Calculated properties

1. Ti-Rh-Pd compound Ti5RhPd4 (P4/mmm), Sc atom occupying a Ti lattice site (site 1 of 3), 1 in 20: MACE-MPA-0 (machine-learned potential) ΔE_sub -0.28 eV
2. copper(II) molybdate (Cmcm), (110) facet, 9.6 Å film: DFT (r2SCAN) ionization potential (IP) 5.36 eV
3. MgScGa (P31m), Cd substituting for Ga (next to 6 Mg and 3 Sc), 1 in 9: DFT (LDA) DOS near E_F (about ±0.4 eV) 0.411 states/eV per atom
4. Ta-Ru compound Ta5Ru (P4/mmm): hybrid DFT (HSE06) (remark: doubtful: it includes the strain energy of another functional's geometry) E_f -0.27 eV per atom
5. Sc-Ir-Ga compound Sc3IrGa5 (P-62m), (10-10) facet, 22.8 Å film: HISS (remark: doubtful: it includes the strain energy of another functional's geometry) specific surface energy 1.72 J/m2
6. Cr-Mn compound Cr2Mn, (0001)-cut slab, about 12 Å thick ({111} on the underlying cubic axes): PBEsol+SOC DOS near E_F (about ±0.2 eV) 1.350 states/eV per atom
7. Y4Zr3O12 (yttrium zirconium oxide) (P-1), P atom occupying an O lattice site (site 1 of 6), 1 in 24: DFT (r2SCAN) net spin magnetisation per cell 1 Bohr magnetons, maximum site-projected spin moment 0.428 Bohr magnetons
8. cesium tin(IV) chloride (P-3m1), (10-10) facet, 18.7 Å film: r2SCAN+SOC E_vac − E_CBM 3.32 eV
9. YCuS2 (yttrium copper sulfide) (P21/c), Zr atom occupying an Y lattice site, 1 in 8: r2SCAN+D3(BJ)-ATM net spin magnetisation per cell 1 Bohr magnetons, maximum site-projected spin moment 0.504 Bohr magnetons
10. In4GaAlSb6 (indium gallium aluminum antimonide) (C2), Si atom occupying an In lattice site (site 2 of 4), 1 in 12: DFT (LDA) (remark: doubtful: it includes the strain energy of another functional's geometry) ΔE_sub 0.88 eV
11. Ra2ZrO4 (radium zirconium oxide) (I4/mmm): TASK (remark: doubtful) electron band mass 0.60 m_e
12. Pd-Cu compound Pd7Cu5, (100)-cut slab, about 7 Å thick ({10-10} on the underlying hexagonal axes), with Ni for the outermost Cu: MGGAC magnetization M 0.18 Bohr magnetons per atom
13. Li2TeS3 (P21/c), (001) facet, 3.8 Å film: sX-LDA E_vac − E_CBM 4.02 eV
14. HfV2MoO6 (R3), Ti substituting for V (site 1 of 2), 1 in 8: vdW-DF-C09 (remark: doubtful: it includes the strain energy of another functional's geometry) ΔE_sub -1.10 eV
15. Hf5Ge3N (P63/mcm), neutral C interstitial, 36-atom cell: hybrid DFT (HSE06) DOS near E_F (about ±0.4 eV) 0.291 states/eV per atom
16. Ba2Ga3Al4Ge (barium gallium aluminum germanide) (P-4m2), neutral Ga self-interstitial, 40-atom cell, from the pure elements: MACE-MPA-0 (machine-learned potential) defect formation energy 1.82 eV
17. technetium trichloride (C2/m), two-dimensional (2D) nanosheet, 1 layer: DFT (r2SCAN) DOS near E_F (about ±0.2 eV) 0.752 states/eV per atom
18. silicon diarsenide, neutral As monovacancy (site 3 of 4) in a sheet, 48-atom cell: hybrid DFT (HSE06) calculated largest gap near E_F 0.669 eV, calculated HOMO-LUMO energy gap ΔE_HL 0.623 eV, net spin magnetisation per cell 1 Bohr magnetons, maximum site-projected spin moment 0.206 Bohr magnetons
19. KNa2LaCl6 (R3), neutral Cl vacancy (site 2 of 2), 30-atom cell, from the pure elements: DFT (r2SCAN) defect formation energy 4.65 eV
20. magnesium aluminum oxide (Cmcm), vanadium atom occupying an Al lattice site, 1 in 12: DFT (r2SCAN) (remark: doubtful) calculated largest gap near E_F 1.968 eV
21. Ti-Mo-Co compound Ti3MoCo2 (P4/mmm): MACE-MPA-0 (machine-learned potential) E_f -0.30 eV per atom
22. SrPdF5 (strontium palladium fluoride) (C2/c), Au atom occupying a Pd lattice site, 16.7% Au: hybrid DFT (HSE06) (remark: doubtful: a missing or small moment may come from starting with too little spin, or none) net spin magnetisation per cell 1 Bohr magnetons, maximum site-projected spin moment 0.678 Bohr magnetons
23. In4PAs3 (Pmn21), (100) facet, 8.5 Å film: hybrid DFT (HSE06) calculated electronic band gap 1.59 eV
24. dolomite-type MnB2SnO6: AM05+U maximum site-projected spin moment 4.686 Bohr magnetons
25. Fe-Co-Pd-Ni compound Fe3Co3PdNi9 (Pm), Ag atom occupying a Co lattice site (next to 1 Co, 2 Fe, 7 Ni and 2 Pd), 1 in 6: DFT (r2SCAN) a-axis lattice constant 7.096 Å, b-axis length 3.574 Å, unit-cell parameter c 7.144 Å, average distance from the impurity site to the 12 nearest atoms 2.615 Å, volume change per atom 1.786 %
26. Ca-Rh-Al compound CaRh2Al2 (P4/nmm), (100) facet, 6.4 Å film: TASK DOS near E_F (about ±0.2 eV) 0.395 states/eV per atom
27. RuSi4P4 (P1): r2SCAN+SOC calculated largest gap near E_F 1.635 eV, calculated HOMO-LUMO energy gap ΔE_HL 1.635 eV; vs measured: band gap 1.9 eV (powder, diffuse reflectance)
28. Mn-Fe-Pt-Ni compound MnFePt2Ni8 (C2/m): PET-OMat-S (machine-learned potential) Hill shear modulus 90.96 GPa, aggregate Young's modulus Y (VRH) 224.1 GPa, max. Γ phonon freq. (computed cell) 273.6 cm⁻¹, excess enthalpy over a mechanical mixture of Cmmm MnPtNi4 and Cmmm FePtNi4 0.218 meV per atom, Poisson's ratio (Hill) 0.232, longitudinal sound speed in the polycrystalline material 4.811 km s⁻¹
29. MgCd3S3Te (Cm), neutral S monovacancy (site 4 of 6), 32-atom cell, from the pure elements: DFT-PBEsol defect formation energy 2.61 eV
30. TiPtO4 (titanium platinum oxide) (I41md): MACE-MPA-0+D3(BJ) (machine-learned potential) K_0 221 GPa
31. Sc-Ir-Cu compound Sc2IrCu (Fm-3m), Zr atom occupying a Sc lattice site, 1 in 16: HSEsol DOS near E_F (about ±0.4 eV) 0.467 states/eV per atom
32. Pt-In-Ga compound Pt3In8Ga (Pm-3m), Ni atom occupying a Pt lattice site, 1 in 6: r2SCAN+rVV10 DOS near E_F (about ±0.4 eV) 0.320 states/eV per atom